First-principles data

compound  space group  theory  volume [Å³/atom]  lab value
Ti2Si3C5  No. 156  PBE  11.6  -
KBiO2 (potassium bismuth oxide)  No. 166  PBEsol  17.6  KBiO2 (C2/c): volume = 18.92 Å³/atom (diffraction)
CoCu3 intermetallic  No. 187  EAM (force field)  11.8  -
NbRe3S4Te4  No. 160  PBEsol  21.6  -
Sn2GeSi  P-4m2  PBE+D3(BJ)  28.2  -
GeBiGa3Te7  No. 156  r2SCAN+rVV10  28.7  -
InNaO (indium sodium oxide)  No. 123  PBEsol  16.6  -
HgZn3S2Te2  P3m1  PET-OMat-S (machine-learned potential)  26.5  -